DFT results

Task: estimate the DFT-PBEsol result for Sr2Ru4Ge2AsP (space group Amm2, orthorhombic) ((100)-plane biaxial strain: +1%).
Answer: electronic density of states near the Fermi level (within about 0.2 eV) 0.448 states/eV per atom, ΔE vs. the undeformed cell 2.279 meV per atom and mean in-plane stress σ∥ (positive = tensile) 1.952 GPa

Q: What does BLYP give for K2CdSnS4 (space group I-42m) (remark: doubtful: it includes the strain energy of another functional's geometry)?
A: The formation energy from the elements is -0.84 eV/atom.

Task: estimate the DFT (r2SCAN) result for Na4AgF4Br (space group Cm, monoclinic).
Answer: cell volume per atom 15.9 Å3/atom

Q: What does hybrid DFT (HSE06) give for Ti2ZnGe3 (space group Amm2, orthorhombic) ((100)-plane biaxial strain: +1%)?
A: The cell volume per atom is 15.8 Å3/atom.

Task: estimate the GAM result for SrCa2Te3 (space group P-3m1, trigonal).
Answer: harmonic average of the effective mass of holes over crystal directions 0.361 m_e, Hill shear modulus 20.20 GPa, E_Hill 49.91 GPa, c11 57.02 GPa and c12 17.39 GPa

Task: estimate the DFT-PBEsol result for ZnGaAlSeTe3 (space group P1).
Answer: conduction-band effective mass 0.38 m_e

Task: estimate the r²SCAN+rVV10 result for ScZn3InO6 (space group R3m, rhombohedral) (under an applied pressure of 8 GPa).
Answer: cell volume per atom 11.7 Å3/atom

Task: estimate the DFT-PBEsol result for MgCd4SeTe4 (space group R3m, rhombohedral) (remark: without LO-TO splitting).
Answer: highest Γ-point phonon frequency 266 cm⁻¹

Q: What does MS-B86bl give for NiAl2 (space group P-62m, hexagonal)?
A: The cell volume per atom is 13.4 Å3/atom.

Task: estimate the MACE-MPA-0 (machine-learned potential) result for PdPtNi2GeSi (space group P4mm, tetragonal) (uniaxial [110] strain of -1.6%).
Answer: ΔE vs. the undeformed cell 2.083 meV per atom and axial stress under uniaxial loading (tensile positive) -3.205 GPa

Q: What does DFT (r2SCAN) give for Ta2Zr2VN5 (space group P-6m2, hexagonal)?
A: The e-ph resistivity at 300 K (I ∥ ab) is 34.97 μΩ·cm, the phonon-limited resistivity along the c axis at 300 K is 177.7 μΩ·cm, the dimensionless electron–phonon coupling λel-ph is 0.472 and the electron mean free path at 300 K is 4.209 nm.

Task: estimate the DFT-PBEsol result for hexagonal diamond silicon (space group P63/mmc, hexagonal) (uniaxial [0001] strain of -0.5%).
Answer: ΔE vs. the undeformed cell 0.328 meV per atom and axial stress under uniaxial loading (tensile positive) -1.000 GPa

Q: What does HISS give for Heusler MnIr2Al (space group Fm-3m, cubic)?
A: The lowest ω_opt(Γ) (< 0 if imaginary) is 169.9 cm⁻¹.

Q: What does optB88-vdW give for Bi2ScInO (space group P4/mmm, tetragonal)?
A: The electronic density of states near the Fermi level (within about 0.2 eV) is 0.494 states/eV per atom.

Q: What does PET-MAD-S 1.6 (machine-learned potential) give for CaMg2Se3 (space group Immm, orthorhombic)?
A: The formation energy from the elements is -1.73 eV/atom.

Task: estimate the MACE-MPA-0 (machine-learned potential) result for chalcopyrite silver indium telluride ((100)-plane biaxial strain: -0.8%).
Answer: cell volume per atom 34.9 Å3/atom
In experiments on unstrained AgInTe2 (I-42d), the volume is 33.02 Å³/atom (diffraction).

Task: estimate the DFT-PBEsol result for V (space group Im-3m).
Answer: dimensionless electron–phonon coupling λel-ph 1.575 and electron mean free path at 300 K 1.598 nm
In the lab, it shows an electron–phonon coupling constant of 0.6 (bcc).

Task: estimate the DFT (r2SCAN) result for AuCoS2 (space group R-3m).
Answer: harmonic average of the effective mass of holes over crystal directions 0.790 m_e and highest Γ-point phonon frequency of the simulation cell 438.6 cm⁻¹

Task: estimate the PET-OMat-S (machine-learned potential) result for LiCu2P2 (space group I4/mmm, tetragonal).
Answer: cell volume per atom 14.4 Å3/atom
In the lab, it shows a volume of 14.43 Å³/atom (diffraction).

Task: estimate the WC result for ZrCu2In (space group Fm-3m, cubic).
Answer: electronic density of states near the Fermi level (within about 0.2 eV) 0.340 states/eV per atom and average band velocity magnitude at EF 6.799 10⁵ m/s

Task: estimate the r²SCAN+SOC result for CoCu (space group Pm-3m, cubic).
Answer: net spin moment 0.88 μ_B/atom

Task: estimate the HISS result for Zr2TiRh3 (space group P4/mmm).
Answer: electronic density of states near the Fermi level (within about 0.2 eV) 0.709 states/eV per atom

Q: What does rigid-ion Morse (force field) give for Mg3ZnO4 (space group Pm-3m, cubic) (uniaxial [111] strain of -1.5%)?
A: The cell volume per atom is 9.3 Å3/atom.

Task: estimate the M05-2X result for hexagonal zinc sulfide (uniaxial [1-100] strain of -4.5%).
Answer: theoretical band-gap energy 5.70 eV
Experimentally, unstrained ZnS (2H, P63mc) has a band gap of 3.91 eV (2 K, gap at Gamma).